Computed values

C$_{11}$H$_{20}$N$_2$O$_3$ (P1), at 2 GPa by r2SCAN+D3(BJ) → volume per atom 7.3 Å³ per atom; vs measured: C11H20N2O3 (P1) at ambient pressure: volume 8.64 Å³/atom (298 K, diffraction)
Co2 Ge1 Si1 (P2$_1$) by SevenNet-0 (machine-learned potential) → volume per atom 11.7 Å³ per atom
Ag3 B1 Ga2 O12 Zn6 (I222), +1.5% biaxial strain in the (010) plane by DFT (r2SCAN) → volume per atom 11.9 Å³ per atom
Mo1 Pd1 Se4 (P2$_1$/c) by SevenNet-0 (machine-learned potential) → volume per atom 20.2 Å³ per atom
Cd1 S7 Zn6 (R3m) by DFT (r2SCAN) → volume per atom 20.3 Å³ per atom
Co4 Hf5 Mo1 (P4/mmm) by DFT (r2SCAN) → volume per atom 16.4 Å³ per atom
Au8 Hf1 Ti1 Zn6 (Cmmm), +1.2% uniaxial strain along [100] by DFT-PBEsol → volume per atom 15.9 Å³ per atom
FeRu5Si4 (P4/mmm) by hybrid DFT (HSE06) (remark: not the ground state) → volume per atom 12.4 Å³ per atom
In1 Mg5 Pd1 (P4/mmm) by DFT-PBEsol → volume per atom 20.9 Å³ per atom
Nb1 Pt1 Si3 Ti1 (Amm2) by DFT-PBEsol → volume per atom 15.4 Å³ per atom
Cr1 Mn1 Pt6 (P4/mmm) by SevenNet-l3i5 (machine-learned potential) → volume per atom 15.2 Å³ per atom
NaNbS2 (P-6m2), -2% biaxial strain in the (0001) plane by r2SCAN+D3(BJ) → volume per atom 17.1 Å³ per atom; vs measured: unstrained NaNbS2 (P63/mmc): volume 17.81 Å³/atom (diffraction)
Ca1 Se4 Sr1 (P4/nbm) by PET-OMAD-S (machine-learned potential) → volume per atom 25.0 Å³ per atom
4H-ZnS (P63mc), -2% uniaxial strain along [1-100] by DFT-PBEsol → volume per atom 19.0 Å³ per atom; vs measured: unstrained ZnS (4-layer polytype, P63mc): volume 19.81 Å³/atom (diffraction)
Ga3 Y1 (Pm$\bar{3}$m), -2% biaxial strain in the (001) plane by DFT (LDA) → volume per atom 17.5 Å³ per atom
PbSi2 (P3m1) by SCAN → volume per atom 25.7 Å³ per atom